Q: What does MACE-MPA-0 (machine-learned potential) give for Hf2CoPt3Si4 in P-4m2 (+4.5% biaxial strain in the (001) plane)?
A: The energy relative to the unstrained cell is 33.47 meV/atom and the mean in-plane stress, positive in tension is 6.988 GPa.

Q: What does PBE give for alpha-PbO2-type GeO2?
A: The lattice constant a is 4.375 Å, the lattice constant b is 5.411 Å, the lattice constant c is 4.840 Å, the density is 6.064 g/cm³, the mean distance to the nearest neighbour is 1.899 Å and the shortest distance from Ge to another atom is 1.899 Å.
In experiments on GeO2 (phase not stated), the density is 4.25 g/cm³.

Q: What does PBEsol give for B2Te5 in I4/m, no. 87?
A: The density is 6.154 g/cm³, the mean distance to the nearest neighbour is 2.382 Å, the lattice constant a is 7.647 Å, the lattice constant c is 6.088 Å and the mean distance from the B site to its 4 nearest neighbours is 2.276 Å.

Q: What does PBE+U give for CuO3Ta in R-3c, no. 167 (remark: doubtful)?
A: The hole mass (harmonic mean over directions) is 2.631 m_e.

Task: estimate the r2SCAN result for LaN2OTa in Fmmm, no. 69.
Answer: calculated smallest direct gap 1.100 eV
Measurements on LaN2OTa (alloy, Imma) find a band gap of 2.0 eV (optical measurement).

Q: What does PBE+U give for MnO3SrTl in Cmce, no. 64?
A: The lattice constant a is 5.700 Å, the lattice constant b is 11.16 Å and the lattice constant c is 12.79 Å.

Q: What does LDA give for B2 YZn in Pm-3m (+1% biaxial strain in the (111) plane)?
A: The volume is 21.3 Å³/atom.
When unstrained YZn (Pm-3m) is measured, the volume is 22.56 Å³/atom (diffraction).

Q: What does EAM (force field) give for ordered W0.5Mo0.5 in Cmmm, no. 65 (+1% biaxial strain in the (001) plane)?
A: The volume is 16.0 Å³/atom.